Task: estimate the SevenNet-l3i5 (machine-learned potential) result for Al2 Co7 Ni1 (space group P3m1, no. 156) (under an applied pressure of 20 GPa).
Answer: atomic volume 11 Å³/atom

Task: estimate the DFT-PBEsol result for Mn1 Ni3 Se2 Te2 (space group Cmm2, no. 35).
Answer: atomic volume 20 Å³/atom

Task: estimate the SevenNet-l3i5 (machine-learned potential) result for Co4 Si3 Zn1 (space group R3, no. 146) ((0001)-plane biaxial strain: -2.4%).
Answer: atomic volume 11 Å³/atom

Q: What does DFT (r2SCAN) give for Nb4 Ta5 (space group Fmmm, no. 69) (-0.75% uniaxial strain parallel to [010])?
A: The atomic volume is 18 Å³/atom.

Q: What does DFT-PBEsol give for Ti8 W1 (space group I4/mmm, no. 139)?
A: The atomic volume is 16 Å³/atom.

Q: What does DFT-PBEsol give for Pb3 S4 Sn1 (space group Cmmm, no. 65)?
A: The atomic volume is 25 Å³/atom.

Q: What does PET-OMAD-S+D3(BJ) (machine-learned potential) give for Br2 S2 Zr1 (space group C2/m, no. 12)?
A: The atomic volume is 24 Å³/atom.

Q: What does hybrid DFT (HSE06) give for Na2 Nb2 O1 Se3 (space group P3m1, no. 156)?
A: The atomic volume is 18 Å³/atom.

Q: What does DFT (r2SCAN) give for BaTiO3 (space group I4/m)?
A: The atomic volume is 15 Å³/atom.
As measured, BaTiO3 (R3m) has a volume of 12.84 Å³/atom (diffraction).

Q: What does r²SCAN+rVV10 give for Al1 Ca5 Pb4 (space group P4/mmm, no. 123) (under an applied pressure of 2 GPa)?
A: The atomic volume is 27 Å³/atom.

Q: What does DFT-PBEsol give for Cu2ZnSnS4 (space group Aem2)?
A: The atomic volume is 20 Å³/atom.
When Cu2ZnSnS4 (I-4) is measured, the volume is 20.02 Å³/atom (293 K, diffraction).

Q: What does DFT (r2SCAN) give for Ca1 Cr2 O5 (space group P21/m, no. 11) (remark: not the ground state; doubtful: this method may have relaxed the cell to another structure than the given one)?
A: The atomic volume is 12 Å³/atom.

Q: What does DFT (r2SCAN) give for Ag2 As2 Au1 K3 (space group C2/m, no. 12) ((001)-plane biaxial strain: -2.4%)?
A: The atomic volume is 27 Å³/atom.

Q: What does rev-vdW-DF2 give for S6 Sn1 Ta1 Zr1 (space group Cm, no. 8)?
A: The atomic volume is 22 Å³/atom.

Q: What does DFT (r2SCAN) give for NpTe2 (space group P4/nmm)?
A: The atomic volume is 30 Å³/atom.

Task: estimate the PET-OMat-S (machine-learned potential) result for CrV2WN4 (space group P-6m2) (-3% uniaxial strain along [0001]).
Answer: atomic volume 9 Å³/atom

Q: What does DFT (r2SCAN) give for Cr8Pt (space group I4/mmm)?
A: The atomic volume is 12 Å³/atom.

Q: What does DFT (r2SCAN) give for Pb2Sc2O5 (space group P4/mmm)?
A: The atomic volume is 15 Å³/atom.

Q: What does HISS give for Pb2 S3 Se1 Sn2 (space group Cmmm, no. 65) (+1% uniaxial strain parallel to [001])?
A: The atomic volume is 26 Å³/atom.

Q: What does DFT-PBEsol give for Ga5 Ir1 Zr1 (space group P4/mmm, no. 123) ((001)-plane biaxial strain: -2%)?
A: The atomic volume is 16 Å³/atom.

Task: estimate the DFT-PBEsol result for Co5 Nb1 Ti4 (space group P4/mmm, no. 123) (under an applied pressure of 8 GPa).
Answer: atomic volume 12 Å³/atom

Q: What does DFT-PBEsol give for Hg2 In1 Y2 (space group P4/mbm, no. 127) ((100)-plane biaxial strain: -1.5%)?
A: The atomic volume is 24 Å³/atom.

Q: What does MACE-MPA-0 (machine-learned potential) give for Al1 As1 Ga1 P1 (space group Cm, no. 8)?
A: The atomic volume is 22 Å³/atom.

Q: What does DFT (r2SCAN) give for Cu1 Ga4 Ni5 (space group P4/mmm, no. 123)?
A: The atomic volume is 12 Å³/atom.

Task: estimate the MACE-MPA-0 (machine-learned potential) result for FeGe2 (iron digermanide) (space group I4/mcm, no. 140).
Answer: atomic volume 15 Å³/atom

Q: What does BLYP give for Hf1 In3 Rh8 (space group P3m1, no. 156)?
A: The atomic volume is 18 Å³/atom.

Task: estimate the DFT (r2SCAN) result for Pd1 Ru1 Si1 (space group P4/nmm, no. 129).
Answer: atomic volume 15 Å³/atom

Task: estimate the DFT (r2SCAN) result for Cu1 F1 Pb1 Se1 (space group P4/nmm, no. 129).
Answer: atomic volume 18 Å³/atom

Q: What does DFT-PBEsol give for Br6 K2 Li1 Sc1 (space group P4/mcc, no. 124)?
A: The atomic volume is 29 Å³/atom.

Q: What does DFT (r2SCAN) give for Cr1 Si6 V2 (space group C222, no. 21) ((100)-plane biaxial strain: +1%)?
A: The atomic volume is 12 Å³/atom.

Q: What does DFT-PBEsol give for In5AlGa2PAs7 (space group Pm) (-3% biaxial strain in the (100) plane)?
A: The atomic volume is 25 Å³/atom.

Q: What does PET-OMat-S (machine-learned potential) give for ZrNiSi (space group P-62m)?
A: The atomic volume is 15 Å³/atom.